Computed values

RbIrTaO6 [Imm2], temperature: 300 | r2SCAN meta-GGA (remark: without scattering by spins) | lattice thermal conductivity in its best direction at 300 K by the Boltzmann equation in r2SCAN 1.83 W/(m K) | mean lattice thermal conductivity with one isotope of each element at 300 K by the Boltzmann equation in r2SCAN 1.71 W/(m K) | lattice thermal conductivity along a at 300 K by the Boltzmann equation in r2SCAN 1.69 W/(m K) | lattice thermal conductivity along b at 300 K by the Boltzmann equation in r2SCAN 1.72 W/(m K) | lattice thermal conductivity along c at 300 K by the Boltzmann equation in r2SCAN 1.82 W/(m K)
MnGe7O16 [Immm], temperature: 300 | r2SCAN meta-GGA (remark: without scattering by spins) | lattice thermal conductivity in its best direction at 300 K by the Boltzmann equation in r2SCAN 44.52 W/(m K) | mean lattice thermal conductivity with one isotope of each element at 300 K by the Boltzmann equation in r2SCAN 39.42 W/(m K) | lattice thermal conductivity along a at 300 K by the Boltzmann equation in r2SCAN 35.27 W/(m K) | lattice thermal conductivity along b at 300 K by the Boltzmann equation in r2SCAN 33.78 W/(m K) | lattice thermal conductivity along c at 300 K by the Boltzmann equation in r2SCAN 44.52 W/(m K)
HgTe4 [P3121], temperature: 300 | r²SCAN+rVV10 | lattice thermal conductivity in its best direction at 300 K by the Boltzmann equation in r2SCAN 0.62 W/(m K) | mean lattice thermal conductivity with one isotope of each element at 300 K by the Boltzmann equation in r2SCAN 0.53 W/(m K) | share of the heat-carrying phonons' scattering that is by four-phonon collisions at 300 K by the Boltzmann equation in r2SCAN 17.0 % | free path beyond which half of the heat is carried at 300 K by the Boltzmann equation in r2SCAN 25.8 nm | lattice thermal conductivity along a at 300 K by the Boltzmann equation in r2SCAN 0.48 W/(m K) | lattice thermal conductivity along b at 300 K by the Boltzmann equation in r2SCAN 0.48 W/(m K)
PtSiS [R3m], temperature: 300 | r²SCAN+D4 | lattice thermal conductivity in its best direction at 300 K by the Boltzmann equation in r2SCAN 66.29 W/(m K) | mean lattice thermal conductivity with one isotope of each element at 300 K by the Boltzmann equation in r2SCAN 60.36 W/(m K) | share of the heat-carrying phonons' scattering that is by four-phonon collisions at 300 K by the Boltzmann equation in r2SCAN 6.2 % | free path beyond which half of the heat is carried at 300 K by the Boltzmann equation in r2SCAN 306.5 nm | lattice thermal conductivity along a at 300 K by the Boltzmann equation in r2SCAN 66.29 W/(m K) | lattice thermal conductivity along b at 300 K by the Boltzmann equation in r2SCAN 66.29 W/(m K)
digallium pentatelluride [Cmc21], temperature: 300 | r²SCAN+rVV10 | lattice thermal conductivity in its best direction at 300 K by the Boltzmann equation in r2SCAN 5.71 W/(m K) | mean lattice thermal conductivity with one isotope of each element at 300 K by the Boltzmann equation in r2SCAN 2.67 W/(m K) | share of the heat-carrying phonons' scattering that is by four-phonon collisions at 300 K by the Boltzmann equation in r2SCAN 10.8 % | free path beyond which half of the heat is carried at 300 K by the Boltzmann equation in r2SCAN 26.4 nm | lattice thermal conductivity along a at 300 K by the Boltzmann equation in r2SCAN 5.71 W/(m K) | lattice thermal conductivity along b at 300 K by the Boltzmann equation in r2SCAN 1.49 W/(m K)
Cu3In3Se2S4 [P-4m2], temperature: 300 | r2SCAN meta-GGA | lattice thermal conductivity in its best direction at 300 K by the Boltzmann equation in r2SCAN 7.72 W/(m K) | mean lattice thermal conductivity with one isotope of each element at 300 K by the Boltzmann equation in r2SCAN 7.05 W/(m K) | share of the heat-carrying phonons' scattering that is by four-phonon collisions in r2SCAN at 300 K 21 % | free path beyond which half of the heat is carried at 300 K by the Boltzmann equation in r2SCAN 219.4 nm | lattice thermal conductivity along a at 300 K by the Boltzmann equation in r2SCAN 7.72 W/(m K) | lattice thermal conductivity along b at 300 K by the Boltzmann equation in r2SCAN 7.72 W/(m K)
La3BiO7 [Cmcm] | r2SCAN meta-GGA | lattice thermal conductivity in its best direction at 300 K by the Boltzmann equation in r2SCAN 4.30 W/(m K)
Ag2AuSn5P6 [Cm] | r2SCAN meta-GGA | lattice thermal conductivity in its best direction at 300 K by the Boltzmann equation in r2SCAN 0.59 W/(m K)
Al7Sn2GeSiSb7 [P3m1] | r²SCAN+rVV10 | lattice thermal conductivity in its best direction at 300 K by the Boltzmann equation in r2SCAN 40.37 W/(m K)
Mg6Cd2SeS7 [P-4m2] | r2SCAN meta-GGA | lattice thermal conductivity in its best direction at 300 K by the Boltzmann equation in r2SCAN 11.03 W/(m K)
NbV3O4(AsO4)4 [P4], temperature: 300 | r²SCAN+rVV10 | lattice thermal conductivity in its best direction at 300 K by the Boltzmann equation in r2SCAN 8.88 W/(m K) | mean lattice thermal conductivity with one isotope of each element at 300 K by the Boltzmann equation in r2SCAN 7.02 W/(m K) | share of the heat-carrying phonons' scattering that is by four-phonon collisions at 300 K by the Boltzmann equation in r2SCAN 4.9 % | free path beyond which half of the heat is carried at 300 K by the Boltzmann equation in r2SCAN 48.5 nm | lattice thermal conductivity along a at 300 K by the Boltzmann equation in r2SCAN 8.88 W/(m K) | lattice thermal conductivity along b at 300 K by the Boltzmann equation in r2SCAN 8.88 W/(m K)
Li3Nb3MoRu4Ge4 [R3m], temperature: 300 | r2SCAN meta-GGA | lattice thermal conductivity in its best direction at 300 K by the Boltzmann equation in r2SCAN 20.47 W/(m K) | mean lattice thermal conductivity with one isotope of each element at 300 K by the Boltzmann equation in r2SCAN 20.60 W/(m K) | share of the heat-carrying phonons' scattering that is by four-phonon collisions at 300 K by the Boltzmann equation in r2SCAN 4.5 % | free path beyond which half of the heat is carried at 300 K by the Boltzmann equation in r2SCAN 54.7 nm | lattice thermal conductivity along a at 300 K by the Boltzmann equation in r2SCAN 20.47 W/(m K) | lattice thermal conductivity along b at 300 K by the Boltzmann equation in r2SCAN 20.47 W/(m K)
wurtzite beryllium monoxide [P63mc], temperature: 300, grain: 20 | r²SCAN+rVV10 | lattice thermal conductivity in its best direction at 300 K by the Boltzmann equation in r2SCAN 393.75 W/(m K) | mean lattice thermal conductivity with one isotope of each element at 300 K by the Boltzmann equation in r2SCAN 400.09 W/(m K) | share of the heat-carrying phonons' scattering that is by four-phonon collisions at 300 K by the Boltzmann equation in r2SCAN 5.0 % | free path beyond which half of the heat is carried at 300 K by the Boltzmann equation in r2SCAN 106.3 nm | lattice thermal conductivity along a at 300 K by the Boltzmann equation in r2SCAN 393.75 W/(m K) | lattice thermal conductivity along b at 300 K by the Boltzmann equation in r2SCAN 393.75 W/(m K); vs lab value: thermal conductivity = 370 W/(m K) (bromellite, in the basal plane)
AgHg2GaTe4 [I-42m], temperature: 300 | r²SCAN+rVV10 | lattice thermal conductivity in its best direction at 300 K by the Boltzmann equation in r2SCAN 0.58 W/(m K) | mean lattice thermal conductivity with one isotope of each element at 300 K by the Boltzmann equation in r2SCAN 0.53 W/(m K) | share of the heat-carrying phonons' scattering that is by four-phonon collisions at 300 K by the Boltzmann equation in r2SCAN 39.4 % | free path beyond which half of the heat is carried at 300 K by the Boltzmann equation in r2SCAN 8.9 nm | lattice thermal conductivity along a at 300 K by the Boltzmann equation in r2SCAN 0.58 W/(m K) | lattice thermal conductivity along b at 300 K by the Boltzmann equation in r2SCAN 0.58 W/(m K)
AlN [F-43m], temperature: 300, grain: 20 | r2SCAN meta-GGA | lattice thermal conductivity in its best direction at 300 K by the Boltzmann equation in r2SCAN 312.79 W/(m K) | mean lattice thermal conductivity with one isotope of each element at 300 K by the Boltzmann equation in r2SCAN 313.12 W/(m K) | share of the heat-carrying phonons' scattering that is by four-phonon collisions at 300 K by the Boltzmann equation in r2SCAN 2.0 % | free path beyond which half of the heat is carried at 300 K by the Boltzmann equation in r2SCAN 170.0 nm | lattice thermal conductivity along a at 300 K by the Boltzmann equation in r2SCAN 312.79 W/(m K) | lattice thermal conductivity along b at 300 K by the Boltzmann equation in r2SCAN 312.79 W/(m K); vs lab value: AlN (P63mc): thermal conductivity = 316 W/(m K) (single crystal, 295 K)
monoclinic distrontium silicate, temperature: 300 | r2SCAN meta-GGA | lattice thermal conductivity in its best direction at 300 K by the Boltzmann equation in r2SCAN 2.30 W/(m K) | mean lattice thermal conductivity with one isotope of each element at 300 K by the Boltzmann equation in r2SCAN 1.83 W/(m K) | share of the heat-carrying phonons' scattering that is by four-phonon collisions at 300 K by the Boltzmann equation in r2SCAN 11.0 % | free path beyond which half of the heat is carried at 300 K by the Boltzmann equation in r2SCAN 15.0 nm | lattice thermal conductivity along a at 300 K by the Boltzmann equation in r2SCAN 1.63 W/(m K) | lattice thermal conductivity along b at 300 K by the Boltzmann equation in r2SCAN 2.30 W/(m K)
Zn2InNS2 [Imm2], temperature: 300 | r²SCAN+rVV10 | lattice thermal conductivity in its best direction at 300 K by the Boltzmann equation in r2SCAN 24.36 W/(m K) | mean lattice thermal conductivity with one isotope of each element at 300 K by the Boltzmann equation in r2SCAN 20.30 W/(m K) | share of the heat-carrying phonons' scattering that is by four-phonon collisions at 300 K by the Boltzmann equation in r2SCAN 11.0 % | free path beyond which half of the heat is carried at 300 K by the Boltzmann equation in r2SCAN 207.5 nm | lattice thermal conductivity along a at 300 K by the Boltzmann equation in r2SCAN 24.36 W/(m K) | lattice thermal conductivity along b at 300 K by the Boltzmann equation in r2SCAN 16.20 W/(m K)
Mg5Al6O14 [P2/m], temperature: 300 | r2SCAN meta-GGA | lattice thermal conductivity in its best direction at 300 K by the Boltzmann equation in r2SCAN 20.15 W/(m K) | mean lattice thermal conductivity with one isotope of each element at 300 K by the Boltzmann equation in r2SCAN 13.18 W/(m K) | share of the heat-carrying phonons' scattering that is by four-phonon collisions at 300 K by the Boltzmann equation in r2SCAN 6.1 % | free path beyond which half of the heat is carried at 300 K by the Boltzmann equation in r2SCAN 30.5 nm | lattice thermal conductivity along a at 300 K by the Boltzmann equation in r2SCAN 9.64 W/(m K) | lattice thermal conductivity along b at 300 K by the Boltzmann equation in r2SCAN 20.15 W/(m K)
half-Heusler TaCoSn, temperature: 300 | r2SCAN meta-GGA | lattice thermal conductivity in its best direction at 300 K by the Boltzmann equation in r2SCAN 23.22 W/(m K) | mean lattice thermal conductivity with one isotope of each element at 300 K by the Boltzmann equation in r2SCAN 23.74 W/(m K) | share of the heat-carrying phonons' scattering that is by four-phonon collisions at 300 K by the Boltzmann equation in r2SCAN 3.0 % | free path beyond which half of the heat is carried at 300 K by the Boltzmann equation in r2SCAN 55.8 nm | lattice thermal conductivity along a at 300 K by the Boltzmann equation in r2SCAN 23.22 W/(m K) | lattice thermal conductivity along b at 300 K by the Boltzmann equation in r2SCAN 23.22 W/(m K); vs lab value: thermal conductivity = 5.7 W/(m K) (300 K, less the electrons' part)
Ba3V2Se8 [I-43d], temperature: 300 | r2SCAN meta-GGA | lattice thermal conductivity in its best direction at 300 K by the Boltzmann equation in r2SCAN 0.36 W/(m K) | mean lattice thermal conductivity with one isotope of each element at 300 K by the Boltzmann equation in r2SCAN 0.38 W/(m K) | share of the heat-carrying phonons' scattering that is by four-phonon collisions at 300 K by the Boltzmann equation in r2SCAN 10.7 % | free path beyond which half of the heat is carried at 300 K by the Boltzmann equation in r2SCAN 16.7 nm | lattice thermal conductivity along a at 300 K by the Boltzmann equation in r2SCAN 0.36 W/(m K) | lattice thermal conductivity along b at 300 K by the Boltzmann equation in r2SCAN 0.36 W/(m K)
CdIn2GeN4 [I-42m], temperature: 300, grain: 20 | r²SCAN+rVV10 | lattice thermal conductivity in its best direction at 300 K by the Boltzmann equation in r2SCAN 39.18 W/(m K) | mean lattice thermal conductivity with one isotope of each element at 300 K by the Boltzmann equation in r2SCAN 39.78 W/(m K) | share of the heat-carrying phonons' scattering that is by four-phonon collisions at 300 K by the Boltzmann equation in r2SCAN 6.0 % | free path beyond which half of the heat is carried at 300 K by the Boltzmann equation in r2SCAN 243.1 nm | lattice thermal conductivity along a at 300 K by the Boltzmann equation in r2SCAN 39.18 W/(m K) | lattice thermal conductivity along b at 300 K by the Boltzmann equation in r2SCAN 39.18 W/(m K)
LiMgB3C3 [P6322], temperature: 300 | r2SCAN meta-GGA | lattice thermal conductivity in its best direction at 300 K by the Boltzmann equation in r2SCAN 44.11 W/(m K) | mean lattice thermal conductivity with one isotope of each element at 300 K by the Boltzmann equation in r2SCAN 37.20 W/(m K) | share of the heat-carrying phonons' scattering that is by four-phonon collisions at 300 K by the Boltzmann equation in r2SCAN 8.7 % | free path beyond which half of the heat is carried at 300 K by the Boltzmann equation in r2SCAN 21.3 nm | lattice thermal conductivity along a at 300 K by the Boltzmann equation in r2SCAN 44.11 W/(m K) | lattice thermal conductivity along b at 300 K by the Boltzmann equation in r2SCAN 44.11 W/(m K)
Ag2CdGa12Te20 [R3], temperature: 300 | r²SCAN+rVV10 | lattice thermal conductivity in its best direction at 300 K by the Boltzmann equation in r2SCAN 0.82 W/(m K) | mean lattice thermal conductivity with one isotope of each element at 300 K by the Boltzmann equation in r2SCAN 0.76 W/(m K) | share of the heat-carrying phonons' scattering that is by four-phonon collisions at 300 K by the Boltzmann equation in r2SCAN 10.4 % | free path beyond which half of the heat is carried at 300 K by the Boltzmann equation in r2SCAN 78.5 nm | lattice thermal conductivity along a at 300 K by the Boltzmann equation in r2SCAN 0.72 W/(m K) | lattice thermal conductivity along b at 300 K by the Boltzmann equation in r2SCAN 0.72 W/(m K)
Mg3MoN4 [I-42m], temperature: 300 | r2SCAN meta-GGA | lattice thermal conductivity in its best direction at 300 K by the Boltzmann equation in r2SCAN 43.03 W/(m K) | mean lattice thermal conductivity with one isotope of each element at 300 K by the Boltzmann equation in r2SCAN 46.23 W/(m K) | share of the heat-carrying phonons' scattering that is by four-phonon collisions at 300 K by the Boltzmann equation in r2SCAN 2.2 % | free path beyond which half of the heat is carried at 300 K by the Boltzmann equation in r2SCAN 114.2 nm | lattice thermal conductivity along a at 300 K by the Boltzmann equation in r2SCAN 43.03 W/(m K) | lattice thermal conductivity along b at 300 K by the Boltzmann equation in r2SCAN 43.03 W/(m K)